When Ba₂B₁₀O₁₇ in P1̄, no. 2 is calculated with vdW-DF3-opt2, the E_form is -2.73 eV per atom.

In experiments on BiO(IO3) (Pca21), the optical gap is 3.27 eV (indirect, hydrothermal photocatalyst powder, UV-vis diffuse reflectance Tauc). When bismuthyl iodate (BiO(IO₃)) in Pca2₁, no. 29 is calculated with r²SCAN, corrected for spin-orbit coupling, the calculated energy band gap is 2.62 eV.

As measured, AlOCl (Pmmn) has a formation enthalpy of -794.8 kJ/mol (powder, 298 K, solution calorimetry). When aluminum chloride oxide (AlOCl) in Pmmn, no. 59 is calculated with BEEF-vdW, the E_form is -2.41 eV per atom.

When Nb3Au (Pm-3n) is measured, a = 5.21 Å (A15). When A15 Nb₃Au is calculated with rev-vdW-DF2, the lattice constant a is 5.208 Å.

When La₅Ge₃ in P6₃/mcm, no. 193 is calculated with B3LYP, the E_form is -0.80 eV per atom.

Experiment gives LuNi2B2C (I4/mmm) a C11 of 293.9 GPa (77 K, ultrasonic phase method) and a C12 of 163.4 GPa (77 K, ultrasonic phase method). When lutetium nickel borocarbide (LuNi₂B₂C) in I4/mmm, no. 139 is calculated with BEEF-vdW, the modulus of elasticity in shear (isotropic) is 71.9 GPa, the tensile modulus (isotropic) is 191 GPa, the polycrystalline Poisson's ratio ν is 0.326, the single-crystal elastic constant C11 is 266 GPa, the single-crystal elastic constant C12 is 154 GPa and the single-crystal elastic constant C13 is 125 GPa.

When Zr5Sn3 (P63/mcm) is measured, a = 8.461, c = 5.777 Å (hexagonal Mn5Si3-type, powder XRD Rietveld refinement). When Zr₅Sn₃ in P6₃/mcm, no. 193 is calculated with r²SCANh, the lattice constant a is 8.508 Å and the lattice constant c is 5.780 Å.

In experiments on CdCr2Se4 (Fd-3m), the Debye temperature is 360 K (spinel, 90 K). When spinel cadmium selenochromite in Fd3̄m, no. 227 is calculated with r²SCAN0, the T_D is 278 K.

We ran revPBE+D3 on Cs₂HgSe₂ in Pbam, no. 55 and found that its E_form is -0.84 eV per atom.

In experiments on KIO4 (I41/a), the volume is 17.49 Å³/atom (diffraction). When scheelite-type potassium metaperiodate is calculated with BLYP, the average volume per atom is 19.5 Å3/atom.

We ran vdW-DF3-opt2 on wolframite-type MgWO4 in P2/c and found that its single-crystal elastic constant C33 is 281 GPa, its single-crystal elastic constant C44 is 76.2 GPa and its single-crystal elastic constant C66 is 46.2 GPa.

We ran PBE0 on 7M weberite calcium pyrotantalate and found that its calculated energy band gap is 5.71 eV.

In the lab, MgNi3C (Pm-3m) shows a = 3.811 Å (cubic antiperovskite). When perovskite MgNi₃C is calculated with RPBE, the lattice constant a is 3.851 Å.

When Li2SiO3 (Cmc21) is measured, the volume is 9.83 Å³/atom (298 K, diffraction). We ran BLYP on dilithium metasilicate (Li₂SiO₃) in Cmc2₁, no. 36 and found that its average volume per atom is 10.3 Å3/atom.

In the lab, Ni3Sn4 (C2/m) shows a formation enthalpy of -168 kJ/mol (298 K). We ran BLYP on Ni₃Sn₄ in C2/m, no. 12 and found that its E_form is -0.05 eV per atom.

In experiments on BiCuOSe (P4/nmm), the bulk modulus is 83 GPa (powder, synchrotron XRD in diamond anvil cell). When bismuth copper selenium oxide (BiCuOSe) in P4/nmm, no. 129 is calculated with revTPSS, the bulk modulus K is 88 GPa.

As measured, Bi12SiO20 (I23) has a shear modulus of 33 GPa, a Young's modulus of 84 GPa, a Poisson's ratio of 0.28, a C11 of 128 GPa (295 K) and a C12 of 28 GPa (295 K). We ran r²SCAN on sillenite-type bismuth silicon oxide and found that its modulus of elasticity in shear (isotropic) is 31.1 GPa, its tensile modulus (isotropic) is 80.2 GPa, its polycrystalline Poisson's ratio ν is 0.290, its single-crystal elastic constant C11 is 129 GPa, its single-crystal elastic constant C12 is 30.6 GPa and its single-crystal elastic constant C13 is 30.6 GPa.

Experimentally, As2Te3 (C2/m) has a volume of 28.47 Å³/atom (diffraction). We ran r²SCAN+rVV10, at 300 K with vibrations on α-diarsenic tritelluride and found that its average volume per atom is 29.6 Å3/atom.

As measured, CsO2 (I4/mmm) has a formation enthalpy of -295 kJ/mol (CaC2 type). We ran revPBE on tetragonal caesium superoxide in I4/mmm, no. 139 and found that its E_form is -0.76 eV per atom.

In the lab, FeSe2 (Pnnm) shows a Debye temperature of 366 K (calorimetric, near 0 K, from T^3 law). We ran r²SCAN0 on marcasite-type FeSe2 in Pnnm and found that its T_D is 472 K.

When NiCO3 (R-3c) is measured, a = 4.608, c = 14.805 Å (calcite type). When gaspéite (nickelous carbonate) is calculated with optB86b-vdW, the lattice constant a is 4.607 Å and the lattice constant c is 14.599 Å.

In the lab, BN (F-43m) shows a volume of 5.91 Å³/atom (diffraction). We ran HSE on boron nitride (BN) in F4̄3m, no. 216 and found that its average volume per atom is 5.8 Å3/atom.

Experimentally, Be2(BO3)(OH) (Pbca) has a volume of 8.27 Å³/atom (diffraction). We ran DFT-LDA on Be2(BO3)(OH) in Pbca and found that its average volume per atom is 7.8 Å3/atom.

When potassium hexafluoroyttrate (K₃YF₆) in P2₁/c, no. 14 is calculated with rVV10, the average volume per atom is 18.5 Å3/atom.